First-principles data

GGA-PBEsol gives cubic indium(II) telluride (InTe) (Fm-3m) a volume of 29.0 Å³ per atom. Measurements on InTe (Fm-3m) find a volume of 29.22 Å³/atom (diffraction).
DFT-LDA predicts that monoclinic B3N2P (Cm) has a calculated smallest direct gap of 1.698 eV.
r2SCAN meta-GGA predicts that hexagonal elemental rhodium (Rh) (P63/mmc) (remark: without LO-TO splitting) has a highest zone-center phonon frequency of 245 cm⁻¹.
PET-MAD-S 1.6 (machine-learned potential) gives tetragonal Ag2ClF (P4/mmm) a formation energy of -0.87 eV per atom.
GGA-PBE predicts that GaAl (R-3m) has a lattice constant a of 2.914 Å, a lattice constant c of 14.39 Å, a density of 4.555 g/cm³, a mean distance to the nearest neighbour of 2.914 Å, a shortest distance from Al to its first shell of neighbours of 2.914 Å and a longest distance from Al to its first shell of neighbours of 2.929 Å.
PW91 predicts that In2Se (I4/mmm) has a density of states within about 0.2 eV of the Fermi level of 0.201 states/eV per atom and a mean Fermi velocity of 5.650 10⁵ m/s.
GGA-PBE gives rhombohedral YTaP2Cl2 (R-3m) a volume of 22.0 Å³ per atom.
GGA-PBE gives Ba2AsVO6 (P4/mmm) (on the lattice of Ba2SbVO6) a mean distance to the nearest neighbour of 2.151 Å and a mean distance from the As site to its 6 nearest neighbours of 2.126 Å.
r2SCAN meta-GGA gives WS3 (Pm-3m) (+4.5% biaxial strain in the (001) plane) a calculated band gap of 0.00 eV.
PBE+D3(BJ) gives rhombohedral CuInI4 (R-3m) (+1.5% (0001) biaxial strain) a volume of 32.1 Å³ per atom.
GGA-PBEsol predicts that orthorhombic AlBNSb (Pmm2) has a formation energy of -0.07 eV per atom.
GGA-PBE gives monoclinic ScInAlN3 (C2/c) a density of 5.703 g/cm³, a mean distance to the nearest neighbour of 2.148 Å, a lattice constant a of 5.456 Å, a lattice constant b of 9.493 Å, a lattice constant c of 5.493 Å and a β of the conventional cell of 110.5 °.
GGA-PBE gives cubic CaLaTi2O6 (Fm-3m) (at p = 4.5 GPa) a lattice constant a of 7.789 Å, a density of 5.212 g/cm³, a mean distance to the nearest neighbour of 2.108 Å, a shortest distance from O to its first shell of neighbours of 1.947 Å, a longest distance from O to its first shell of neighbours of 1.947 Å and a change in volume of -2.341 %.
r2SCAN meta-GGA gives orthorhombic Ge3S2Se (Immm) (remark: doubtful: it includes the strain energy of another functional's geometry) a formation energy of -0.14 eV per atom.
GGA-PBEsol gives monoclinic Au4Pb2P3Sb (Cm) (uniaxially strained by -1% along [100]) a density of states within about 0.2 eV of the Fermi level of 0.353 states/eV per atom, an energy relative to the unstrained cell of 0.949 meV/atom and a uniaxial stress, positive in tension of -1.227 GPa.
GGA-PBE gives rhombohedral SrFe2HfO6 (R3) (+3% equibiaxial strain in (0001), other strain components zero) a hole mass (harmonic mean over directions) of 2.477 m_e, a largest spin moment on one atom of 3.770 μB, an energy relative to the unstrained cell of 20.52 meV/atom and a mean in-plane stress, positive in tension of 8.676 GPa.
MACE-MPA-0 (machine-learned potential) gives ZrV2N3 (C2/m) a volume of 10.1 Å³ per atom.
SevenNet-0 (machine-learned potential) gives cubic ScInO3 (Pm-3m) (remark: without LO-TO splitting) a highest zone-center phonon frequency of 588 cm⁻¹.
PET-OMat-S (machine-learned potential) gives double perovskite Ca2TiSiO6 (+4.5% (001) biaxial strain) an energy relative to the unstrained cell of 42.13 meV/atom and a mean in-plane stress, positive in tension of 13.16 GPa.
PET-MAD-S 1.6 (machine-learned potential) predicts that monoclinic WTi2SnS8 (C2/m) has a formation energy of -1.03 eV per atom.
GGA-PBEsol gives rhombohedral NiCu5Al2 (R-3m) (-1% (11-20) biaxial strain) a density of states within about 0.2 eV of the Fermi level of 0.310 states/eV per atom, an energy relative to the unstrained cell of 2.535 meV/atom and a mean in-plane stress, positive in tension of -3.273 GPa.
PET-OMat-S (machine-learned potential) predicts that trigonal Cd2HgZnS4 (P3m1) (P3m1 configuration, 20% heteroatomic pairs) has a volume of 24.8 Å³ per atom.
GW (G0W0 from PBE) predicts that rhombohedral ScGaO3 (R32) (with the lattice vectors of InGaO3) has a calculated smallest direct gap of 4.662 eV.
PBE+D3(BJ) predicts that TiSnTe4 (P3m1) (at 1.5 GPa) has a lattice constant a of 3.885 Å, a lattice constant c of 12.49 Å, a density of 6.884 g/cm³, a mean distance to the nearest neighbour of 2.836 Å and a mean distance from the Te site to its 3 nearest neighbours of 2.838 Å.